Calculations on the Sn_Zr defect (site 1 of 2) in Zr4C2TeSe (No. 187) (site fraction 1/16) with r2SCAN meta-GGA yield a lattice constant a of 3.532 Å, a lattice constant c of 13.05 Å, a mean distance from the doped site to its 3 nearest neighbours of 2.408 Å and a change in volume per atom of 1.516 %.

With r2SCAN meta-GGA, we obtain for BaAg2Sn3 (No. 191) a lattice constant a of 6.381 Å and a lattice constant c of 4.599 Å.

With r2SCAN meta-GGA, we obtain for TaIr (No. 51) a lattice constant a of 13.79 Å, a lattice constant b of 2.858 Å, a lattice constant c of 4.825 Å, a density of 19.55 g/cm³, a mean distance to the nearest neighbour of 2.765 Å and a shortest distance between two atoms of 2.753 Å. When it is measured, a = 13.661, b = 2.83, c = 4.803 Å (diffraction, on the paper's own axes).

Calculations on a (110) surface slab of Ca4ZrPd5 (film thickness ~10 Å, {110}-oriented with respect to the parent cubic axes) with DFT (PBEsol) yield a lattice constant a of 4.799 Å, a lattice constant b of 17.75 Å, a mean distance to the nearest neighbour of 2.809 Å and a height between the outermost atoms of 7.742 Å.